Simulation summary

formula, space group, measured, method, remark, ΔHf [eV per atom]
In2GaN3, I-4m2, -, PET-OMAD-S (machine-learned potential), -, -0.17
φ-In₂Ag, -, -, DFT (PBEsol), -, -0.05
Ag₃TlMg₄, "Im3̄m, No. 229", -, r2SCAN meta-GGA, -, -0.15
NaIn2, P63/mmc, -, DFT (PBEsol), -, -0.13
Al₃AsSb₂, "I4̄m2, No. 119", -, DFT (PBEsol), -, -0.20
cubic titanium monocarbide, -, "formation enthalpy = -185 kJ/mol (NaCl type, 298 K)", optB88-vdW, -, -0.98
Ag₂Sc, "I4/mmm, No. 139", -, DFT-LDA, -, -0.37
delta-TiCu, P4/mmm, TiCu (P4/nmm): formation enthalpy = -22.25 kJ/mol (calorimetry), DFT (PBE), -, -0.04
NaN3, R-3m, formation enthalpy = 21.7 kJ/mol (298.15 K), DFT-LDA, doubtful: it includes the strain energy of another functional's geometry, -0.32
A15 V3Pt, Pm-3n, -, r2SCAN meta-GGA, -, -0.49
HfMoVC2, R3m, -, DFT (PBEsol), -, -0.51
SnIn₅, "R32, No. 155", -, vdW-DF-cx, -, 0.00
AlInScN₃, "P3m1, No. 156", -, DFT-LDA, -, -1.19
VZrSi₂, "P4/mmm, No. 123", -, SevenNet-l3i5 (machine-learned potential), -, -0.14
L12 InPt₃, "Pm3̄m, No. 221", -, PET-OMAD-S (machine-learned potential), -, -0.37
calcium carbodiimide (CaCN₂), "R3̄m, No. 166", formation enthalpy = -84 kcal/mol (298 K), AM05, -, -0.87
NiAlBN, "P4/nmm, No. 129", -, DFT (PBEsol), -, -0.40
B₄P₃N, "P4̄3m, No. 215", -, DFT (PBEsol), -, -0.34
Heusler InPd₂Y, -, -, PET-OMAD-S (machine-learned potential), -, -0.84
TiCrC2, R-3m, -, r2SCAN meta-GGA, -, -0.40
Heusler AlCu₂Zr, -, -, WC, -, -0.39
AlTi₃Ge, "Pm3̄m, No. 221", -, PET-OMAD-S (machine-learned potential), -, 0.23
titanium mononitride (TiN), -, formation enthalpy = -337.86 kJ/mol (298 K), SevenNet-0 (machine-learned potential), -, -1.80
CdIn2, Fm-3m, -, DFT-LDA, -, 0.04
B2 CuSc, "Pm3̄m, No. 221", -, r2SCAN meta-GGA, -, -0.29
half-Heusler PdTiGe, -, -, rSCAN, -, -0.67
In₂PSb, "P4̄m2, No. 115", -, DFT (PBEsol), -, -0.09
scheelite-type PbWO4, I41/a, "formation enthalpy = -1121 kJ/mol, or -1.937 eV/atom (298 K, Kubaschewski's thermochemical tables)", DFT (PBEsol), -, -1.95
ZrPtSi, F-43m, -, PET-OMAD-S (machine-learned potential), -, -1.06
C15 Pt₂Ca, -, -, DFT (PBE), -, -0.94
GaIn₃Sb₄, "P4̄3m, No. 215", -, DFT (PBEsol), -, -0.08
CdCS₃, "R3̄c, No. 167", -, DFT (PBE), -, 0.00